Compound & Symmetry & Case & Functional & Average volume per atom [Å3/atom] & measured \\
\hline
thortveitite-type In₂Si₂O₇ & - & uniaxial strain ε = -2% along [001] & DFT-HSE06 & 11.9 & unstrained In2Si2O7 (C2/m): volume = 11.89 Å³/atom (300 K, diffraction) \\
tetragonal NaAg₄I₅ (sodium silver iodide) & I4/mmm & - & PBEsol+D3(BJ) & 26.7 & - \\
MgCdSe2 & R3m & - & DFT-r2SCAN & 27.5 & - \\
tetragonal Rb₂WOCl₅ & I4mm & uniaxial strain ε = +0.75% along [001] & DFT-PBEsol & 26.4 & - \\